With hybrid DFT (HSE06), we obtain for HgCl (space group Pna21) a calculated smallest valence-to-conduction band separation at the same k-point of 3.57 eV.
Calculations on Tl2O (space group P-3m1, No. 164) with r2SCAN+rVV10 yield a calculated smallest valence-to-conduction band separation at the same k-point of 0.93 eV.
With hybrid DFT (HSE06), we obtain for CsLuSe2 (space group P63/mmc, No. 194) a calculated smallest valence-to-conduction band separation at the same k-point of 3.36 eV.
Calculations on Ra2LaPaO6 (space group R-3, No. 148) with DFT (r2SCAN) yield a calculated smallest valence-to-conduction band separation at the same k-point of 3.79 eV.
With DFT (PBE), we obtain for Re3S2Br5 (space group P-1, No. 2) (treated as non-magnetic) a calculated smallest valence-to-conduction band separation at the same k-point of 1.86 eV.
Calculations on Cs2ReF6 (space group P-3m1, No. 164) with r2SCAN+rVV10 yield a calculated smallest valence-to-conduction band separation at the same k-point of 2.69 eV.
Calculations on SrBeCm2O5 (space group I4/mcm, No. 140) with hybrid DFT (HSE06) yield a calculated smallest valence-to-conduction band separation at the same k-point of 5.04 eV.
Calculations on Cs2TlF5 (space group C2/m, No. 12) with hybrid DFT (HSE06) yield a calculated smallest valence-to-conduction band separation at the same k-point of 5.05 eV.
With r2SCAN+D4, we obtain for C5H5NBrCl (space group P21/m, No. 11) a calculated smallest valence-to-conduction band separation at the same k-point of 2.59 eV.
With hybrid DFT (HSE06), we obtain for LiBO2 (space group P3121, No. 152) a calculated smallest valence-to-conduction band separation at the same k-point of 10.69 eV. When LiBO2 (P21/c) is measured, the optical gap is 7.56 eV (vacuum-UV transmission cutoff).
Calculations on In3PO4 (space group R3, No. 146) with r2SCAN+U yield a calculated smallest valence-to-conduction band separation at the same k-point of 1.71 eV.
Calculations on Mg3TeSe2 (space group Imm2, No. 44) with hybrid DFT (HSE06) yield a calculated smallest valence-to-conduction band separation at the same k-point of 3.02 eV.
With hybrid DFT (HSE06), we obtain for Li2S (space group P63mc, No. 186) a calculated smallest valence-to-conduction band separation at the same k-point of 4.82 eV, a density of 1.69 g/cc and an energy above the convex hull of competing phases of 94 meV per atom. As measured, Li2S (Fm-3m) has a density of 1.66 g/cm³.
Calculations on Rb2NaBiCl6 (space group Fm-3m, No. 225) with hybrid DFT (HSE06) yield a calculated smallest valence-to-conduction band separation at the same k-point of 4.90 eV.
Calculations on Na4Fe7O12 (space group C2, No. 5) with r2SCAN+U yield a calculated smallest valence-to-conduction band separation at the same k-point of 2.30 eV.
Calculations on BaTl3InPo3 (space group Fmm2) with hybrid DFT (HSE06) yield a calculated smallest valence-to-conduction band separation at the same k-point of 0.65 eV.
Calculations on Li3CrO4 (space group Pmn21, No. 31) with DFT (r2SCAN) yield a calculated smallest valence-to-conduction band separation at the same k-point of 0.34 eV.
With hybrid DFT (HSE06), we obtain for K2TiO3 (space group Cmcm, No. 63) a calculated smallest valence-to-conduction band separation at the same k-point of 5.19 eV.
Calculations on RbMo3O6S2 (space group C2/m, No. 12) with DFT (r2SCAN) yield a calculated smallest valence-to-conduction band separation at the same k-point of 0.75 eV.
Calculations on cubic ThTaN3 with hybrid DFT (HSE06) yield a calculated smallest valence-to-conduction band separation at the same k-point of 0.88 eV.
Calculations on Ac2ZrS5 (space group Pbam, No. 55) with hybrid DFT (HSE06) yield a calculated smallest valence-to-conduction band separation at the same k-point of 1.05 eV.
Calculations on ZnAl2S4 (space group R-3m, No. 166) with r2SCANh yield a calculated smallest valence-to-conduction band separation at the same k-point of 2.73 eV and a density of 2.86 g/cc. Measurements on ZnAl2S4 (wurtzite, P63mc) find a density of 2.65 g/cm³ (direct experimental density, not x-ray).
With DFT (r2SCAN), we obtain for Tl4Ca3F12 (space group R-3m, No. 166) a calculated smallest valence-to-conduction band separation at the same k-point of 3.40 eV.
With hybrid DFT (HSE06), we obtain for AgInSnSe4 (space group Imma, No. 74) a calculated smallest valence-to-conduction band separation at the same k-point of 0.84 eV.